Calculated properties

formula	space group	case	method	result	experimental value
LaRh2Be2	I4/mmm	no spin	r²SCAN	density 7.38 g cm⁻³; atomisation energy per atom 5.12 eV per atom; N(E_F) 0.44 per eV per atom	-
monoclinic AgC4Cl2Cs	P2_1/m, monoclinic	-	r²SCAN+rVV10	mean atomic volume 18 Å³/atom	-
tetragonal CeCr2NSi2	P4/mmm, tetragonal	-	GGA-PBE	highest magnetic moment on any atom 0.88 μB; magnetization 0.00 T; magnitude of the spin polarisation P at the Fermi energy 0.0 %; energy of the lowest non-ferromagnetic order relative to the ferromagnetic state -33 meV per magnetic atom	-
FePd2Te2	P21/m	-	r²SCAN	net spin moment 0.6 μB per atom	-
cubic Te	Pm-3m, cubic	-	GGA-PBE	density 6.47 g cm⁻³; E_compound − E_competing phases 45 meV per atom	Te (hexagonal-rhombohedral, metallic, P3121): density 6.24 g/cm³
monoclinic CsFe2NaO4	P2_1, monoclinic	transition: Néel	r²SCAN fit to orders	Weiss constant from a fit to ordered spin states -2016 K; magnon bandwidth W from a fit to the energies of magnetic configurations 201 meV; magnon velocity v_m by energy-mapping analysis 62.8 km/s	-
WSi2N4	P63/mmc	-	GGA-PBE	mean atomic volume 11 Å³/atom	-
monoclinic Sr(OH)2·H2O	Pc, monoclinic	-	r²SCAN+rVV10, harmonic	min ω_opt(Γ) (r2SCAN, < 0 if imaginary) 50 cm-1; ω_max(Γ) (r2SCAN, no LO-TO splitting) 3741 cm-1; lowest r2SCAN phonon frequency at zone-boundary points q = G/2 (negative if imaginary) 35 cm-1; frequency of the most unstable phonon mode from r2SCAN (negative, or 0 if all modes are stable) 0 cm-1; upper limit of the r2SCAN phonon spectrum 3748 cm-1; centre of gravity of the r²SCAN vibrational density of states 968 cm-1	-
Hg3FeF6	R-3	-	r²SCAN+U	formation energy -1.8 eV per atom	-
cubic O4SnW	-	-	r²SCANh	mean atomic volume 17 Å³/atom	O4SnW (Pnna): volume 13.65 Å³/atom (diffraction)
tetragonal Br6CsLiZn2	I4/mcm, tetragonal	-	r²SCAN+rVV10	mean atomic volume 36 Å³/atom	-
wurtzite CoO	-	-	r²SCAN+U	bulk modulus B 144 GPa	CoO (Fm-3m): bulk modulus 180 GPa (in the paramagnetic phase)
orthorhombic B2IrLuNi2	Cmmm, orthorhombic	-	r²SCAN	bulk modulus B 227 GPa	-
orthorhombic Be3Se4Zn	Pmn2_1, orthorhombic	-	r²SCAN+rVV10	calculated band gap 3.3 eV	-
orthorhombic As2Ba2Zn	Ibam, orthorhombic	-	r²SCAN	mean atomic volume 31 Å³/atom	volume 30.14 Å³/atom (200 K, diffraction)
CsCdP	P63/mmc	-	r²SCAN	calculated lowest direct bandgap 0.68 eV	-
monoclinic Gd5Mo2O12	C2/m, monoclinic	-	r²SCAN	highest magnetic moment on any atom 6.86 μB; magnetization 0.27 T; energy of the lowest non-ferromagnetic order relative to the ferromagnetic state -8 meV per magnetic atom	-
hexagonal CrGeTi	P-62m, hexagonal	without spin polarization	r²SCAN	density 6.75 g cm⁻³; atomisation energy per atom 4.31 eV per atom; N(E_F) 1.297 per eV per atom	-
orthorhombic CoFe3P2Zr	Pmn2_1, orthorhombic	-	r²SCAN	net spin moment 1.2 μB per atom	-
monoclinic CuO4S	C2/c, monoclinic	-	r²SCANh	calculated band gap 3.4 eV	-
tetragonal AgCs2F6Fe	P4/mmm, tetragonal	transition: Néel	PBE force theorem	Curie-Weiss temperature Θ_CW from force-theorem exchange parameters -291 K	-
elpasolite Br6Cs2LuNa	-	-	r²SCAN	formation energy -2.1 eV per atom	-
rhombohedral Br6PbTi	R-3, rhombohedral	-	r²SCAN+rVV10	density 4.78 g cm⁻³; atomisation energy per atom 3.28 eV per atom	-
monoclinic FeO5Sr4	C2, monoclinic	-	r²SCAN+rVV10	highest magnetic moment on any atom 3.29 μB; magnetization 0.00 T; energy of the lowest non-ferromagnetic order relative to the ferromagnetic state -22 meV per magnetic atom	-